Task: estimate the LC-ωPBE result for the F(i)^{0} defect in orthorhombic perovskite VScO3 (40-atom simulation cell) (remark: doubtful).
Answer: calculated widest band gap in the vicinity of the Fermi level 6.315 eV

Task: estimate the hybrid DFT (HSE06) result for the Nb(i)^{0} defect in NbAg3Se2Te2 (Cmm2, no. 35) (32-atom simulation cell).
Answer: calculated widest band gap in the vicinity of the Fermi level 0.945 eV, calculated energy gap between occupied and unoccupied states 0.945 eV, M_tot per cell 1 μB and largest on-site spin moment 0.678 μB

Q: What does hybrid DFT (HSE06) give for BiSrBaAt (R3m, no. 160)?
A: The calculated widest band gap in the vicinity of the Fermi level is 1.391 eV and the calculated energy gap between occupied and unoccupied states is 1.391 eV.

Task: estimate the DFT (PBEsol) result for the Y(In) defect in delafossite silver indium oxide (R-3m, no. 166) (site fraction 1/7).
Answer: calculated widest band gap in the vicinity of the Fermi level 0.609 eV and calculated energy gap between occupied and unoccupied states 0.609 eV
In the lab, undoped AgInO2 (R-3m) shows a band gap of 2.0 eV.

Task: estimate the sX-LDA result for the Si(Ge) defect in Ga2Na2GeS6 (Fdd2, no. 43) (site fraction 1/4).
Answer: calculated widest band gap in the vicinity of the Fermi level 3.362 eV and calculated energy gap between occupied and unoccupied states 3.362 eV
In experiments on undoped Ga2Na2GeS6 (Fdd2), the band gap is 3.1 eV.

Task: estimate the hybrid DFT (HSE06) result for the Cr(Ni) defect (site 2 of 2) in alpha-nickel molybdate (site fraction 1/4).
Answer: calculated widest band gap in the vicinity of the Fermi level 2.947 eV, calculated energy gap between occupied and unoccupied states 0.000 eV, M_tot per cell 8 μB and largest on-site spin moment 2.753 μB
Experiment gives undoped NiMoO4 (monoclinic alpha-NiMoO4, C2/m) a band gap of 2.35 eV (powder, UV-Vis absorption).

Q: What does hybrid DFT (HSE06) give for a substitutional vanadium impurity at the Si site (site 1 of 3) in ordered Si0.5Ge0.5 (P63mc, no. 186) (site fraction 1/18) (remark: doubtful: the moment doesn't fit the electron count, so bands are partly filled on this k-mesh)?
A: The calculated widest band gap in the vicinity of the Fermi level is 0.616 eV, the calculated energy gap between occupied and unoccupied states is 0.000 eV, the M_tot per cell is 2 μB and the largest on-site spin moment is 2.149 μB.
When Si0.5Ge0.5 (alloy, amorphous) is measured, the optical gap is 1.43 eV (film, hydrogenated a-Si,Ge:H, about 50 at.% Ge, magnetron sputtered, Tauc plot).

Task: estimate the PBE0-1/3 result for the v(P)^{0} defect in CoP2O7 (C2, no. 5) (30-atom simulation cell) (remark: doubtful).
Answer: calculated widest band gap in the vicinity of the Fermi level 2.312 eV and calculated energy gap between occupied and unoccupied states 2.312 eV

Task: estimate the hybrid DFT (HSE06) result for Re substituting for Bi (6-fold site) in BiO2 (P-1) (1 in 12) (remark: doubtful).
Answer: calculated widest band gap in the vicinity of the Fermi level 1.173 eV
As measured, undoped BiO2 (C2/c) has an optical gap of 2.0 eV (at an unstated temperature).

Q: What does DFT (r2SCAN) give for the O(F) defect (next to 2 Co) in weberite-type AlCoAg2F7 (site fraction 1/28) (remark: doubtful: the cell isn't fully relaxed)?
A: The calculated widest band gap in the vicinity of the Fermi level is 0.269 eV and the calculated energy gap between occupied and unoccupied states is 0.254 eV.

Q: What does hybrid DFT (HSE06) give for a neutral P-on-Ga antisite (4-fold site) in Ga2Al4N3P3 (Cm) (24-atom cell)?
A: The calculated widest band gap in the vicinity of the Fermi level is 0.862 eV and the calculated energy gap between occupied and unoccupied states is 0.862 eV.

Task: estimate the r2SCAN+rVV10 result for a neutral Cl vacancy in Ba4As2ClI (P2/m) (32-atom cell).
Answer: calculated widest band gap in the vicinity of the Fermi level 0.694 eV and calculated energy gap between occupied and unoccupied states 0.434 eV